crystal, space group, case, theory, average volume per atom [Å3/atom], measured
NiHg3KF9, P-6c2, -, PBE+U, 19.3, -
anatase-type tin(IV) oxide, I41/amd, under uniaxial strain of +2% in the [001] direction, rigid-ion Morse (force field), 13.4, unstrained SnO2 (P42/mnm): volume 11.92 Å³/atom (diffraction)
Zn2SnO3, Imm2, -, SevenNet-l3i5 (machine-learned potential), 14.6, -
bcc nickel, -, -, DFT-PBE, 11.0, "Ni (Fm-3m): volume 10.94 Å³/atom (293 K, diffraction)"
InBaF3, Pm-3m, -, DFT-PBE, 21.9, -
ordered Ta0.5Nb0.5As0.5P0.5, Imm2, +1.5% biaxial strain parallel to (001), DFT-PBE, 17.1, -
Y2SSe2, P-6m2, -, DFT-PBE, 30.1, -
NiGeAs, F-43m, -, DFT-PBE, 16.5, -
AuAg3, P-6m2, -, WC, 17.0, -
ordered Sn0.5Ge0.5S0.5Se0.5, Pmc21, -, optB88-vdW, 26.2, -
B2 ZnMn, Pm-3m, -2.4% biaxial strain parallel to (001), PET-OMat-S (machine-learned potential), 13.7, unstrained ZnMn (Pm-3m): volume 14.47 Å³/atom (diffraction)
ordered NbAs0.5P0.5, Cm, under uniaxial strain of +2% in the [100] direction, DFT-PBE, 17.0, -
caesium (Cs), Fm-3m, -, DFT-PBE, 116.8, "Cs (Im-3m): volume 110.45 Å³/atom (5 K, diffraction)"
AgInTe2, I-42d, -, DFT-r2SCAN, 34.1, volume 33.02 Å³/atom (diffraction)
double perovskite Ba2ScNbO6, Fm-3m, -, SCAN, 14.1, -
TaCuTe3, Amm2, -, DFT-PBEsol, 24.2, -